formula; space group; case; method; remark; result; observed
Sr2ZnPBi; P21/m; (010)-oriented surface, thickness t = 6.7 Å; PBEsol; -; computed energy gap 0.74 eV; -
LiBr (lithium bromide); F-43m; -; PBEsol; -; "computed widest band gap in the vicinity of the Fermi level 4.856 eV; computed occupied-unoccupied gap 4.856 eV"; LiBr (Fm-3m): band gap 7.6 eV
CsK4H5; C2/m; (010) surface, 8.1 Å film; r2SCAN+SOC; -; ionization energy 3.46 eV; -
LaPdBi2; -; (101)-oriented film, thickness t ≈ 8 Å (ordered-cell indices), As substitution at the outermost Bi sites; PBEsol; -; work function Φ 4.10 eV; -
In7GaTe3Se5; P3m1; neutral Te-on-In antisite (site 2 of 7), 48-atom cell, from the pure elements; r2SCAN+rVV10; doubtful: it includes the strain energy of another functional's geometry; formation enthalpy 2.15 eV; -
Zr2AuGe2; P4/mbm; (100)-oriented surface, thickness t = 10.2 Å; HISS; -; density of states within about 0.2 eV of the Fermi energy 0.482 states/eV per atom; -
rock-salt plutonium antimonide; -; -; AM05; -; "density of states within about 0.4 eV of the Fermi energy 3.677 states/eV per atom; spin polarization near the Fermi level 94.66 %; largest atomic spin magnetic moment 4.991 Bohr magnetons"; ordered moment 0.75 μB (single crystal, for Pu, neutron diffraction)
Au3AgSn2; Cmcm; (100)-oriented surface, thickness t = 12.0 Å; PET-MAD-S 1.6 (machine-learned potential); doubtful: the cells may differ in a second way, such as a distortion that only some of them made, so their differences needn't come from the stated change; surface energy per unit area 0.61 J m-2; -
Ca2V2O7 (calcium pyrovanadate); C2/m; -; r2SCAN+D3(BJ); -; "one-third of the trace of the high-frequency dielectric tensor 3.510; isotropically averaged refractive index n(λ → ∞) 1.874"; -
Mg5Sc3; Cmmm; substitutional Zr on the Sc site (Zr_{Sc}) (14-fold site), 1 of 12 replaced; r2SCAN; -; density of states within about 0.4 eV of the Fermi energy 0.780 states/eV per atom; -
CsIBr2 (cesium dibromoiodate(I)); R-3m; (10-10)-oriented surface, thickness t = 3.7 Å; HSE06; doubtful: a label or description may not fit the structure that was computed; computed smallest valence-to-conduction band gap at the same k-point 3.696 eV; -
HPN2; P212121; (100)-oriented surface, thickness t = 7.0 Å; PBEsol; -; surface energy per unit area 1.99 J m-2; -